Simulation summary

Crystal, Space group, System, measured, Theory, Remark, Result
PbI2, P6_3/mmc, -, PbI2 (R-3m): volume 41.84 Å³/atom (diffraction), r²SCAN+rVV10, -, atomic volume 41.5 Å³/atom
RuSb2Te, P-1, -, -, r²SCAN+rVV10, -, total magnetic moment per atom 0.00 Bohr magnetons per atom
SnSe doped to 10^19 cm⁻³ with lithium and grown at 500 °C in 10^0 bar of hydrogen with the anion chemical potential a fraction 1 of the way from the anion-poor to the anion-rich limit, -, -, -, VASP (PBEsol), "in holes, at the solubility limit", base-10 logarithm of the doping limit per cm³ 20.45
fourfold-coordinated vacancy next to Sn and Nb in polar HfO2 at Δμ(O) = −3.9 eV, -, -, -, HSE06, -, trap depth Et for the first electron 3.37 eV; E_opt of the first trapped electron 4.49 eV; U value of the defect -0.0486 eV
ThNI, R-3m, -, -, r²SCAN+rVV10, -, computed smallest valence-to-conduction band separation at the same k-point 2.22 eV
MoFeP2, P63/mmc, -, -, r2SCAN, -, ΔEf -0.54 eV/atom
Cu Σ5(310) STGB with Hf segregation, -, -, -, VASP (PBEsol), -, E_seg -1.53 eV per solute; embrittling potency ΔE_emb -1.43 eV per solute; E_seg (weakest-bound solute) -1.53 eV; grain boundary excess volume per unit area 1.10 Å
KBF4, I4_1/a, -, "KBF4 (Pnma): formation enthalpy -1884 kJ/mol (298 K, Kubaschewski's thermochemical tables)", r2SCAN, -, ΔEf -3.24 eV/atom
Mg2ScAlO5, R3m, -, -, r2SCAN, -, atomic volume 11.0 Å³/atom
"Si: the Si(001) surface with 1 Cl, 1 Ge and 3 H added, structure c76851", -, -, -, r2SCAN, -, E_rel (start = 0) -0.79 eV
PtHo2, Pnma, -, -, r2SCAN, -, ΔEf -1.07 eV/atom
Pt6Li3Cs, P6/m, -, -, r2SCAN, -, atomic volume 19.2 Å³/atom
SnCaI4, C2/m, -, -, HSE06+D3, -, computed E_gap 2.69 eV
ZnPdBa, P6_3/mmc, -, -, r2SCAN, -, total magnetic moment per atom 0.00 Bohr magnetons per atom
La3AsS3, Cc, -, -, HSE06, -, computed smallest valence-to-conduction band separation at the same k-point 1.73 eV
4H polytype of SiC containing 10^20.26 Al dopant atoms/cm³ after 2100 °C growth in a 10^−1 bar hydrogen ambient with anion share 0.5 followed by annealing at 1200 °C, -, -, -, VASP (PBEsol), "hydrogen from H2 or its compound with the anion, whichever gives it the lower chemical potential; in holes, at the solubility limit", base-10 logarithm of the doping limit per cm³ 20.54
Pd4YLaBa2, Pmm2, -, -, r2SCAN, -, total magnetic moment per atom 0.00 Bohr magnetons per atom
CsCuNiSe2, I-4m2, -, -, PBE, -, maximum local magnetic moment 0.69 Bohr magnetons; Js 0.00 T; magnitude of the spin polarization at the Fermi level 0.0 %; energy of the lowest non-ferromagnetic order relative to the ferromagnetic state -10 meV per magnetic atom
Al10Cu3Zr2, P4/mmm, -, -, r2SCAN, -, ΔEf -0.32 eV/atom
InCu4Hf, P-6m2, -, -, r2SCAN, -, total magnetic moment per atom 0.00 Bohr magnetons per atom
BaNiGe, Pnma, "(100) surface, no spin", -, r2SCAN, -, WF 2.71 eV
GaNaSiTe4, I-4, -, -, HSE06, -, computed smallest valence-to-conduction band separation at the same k-point 1.19 eV
KPb2C2O6F, P6_3/mmc, -, -, HSE06+D3, -, total magnetic moment per atom 0.00 Bohr magnetons per atom
InSm6Tl7Se14, R-3, -, -, r²SCAN+rVV10, -, ΔEf -1.45 eV/atom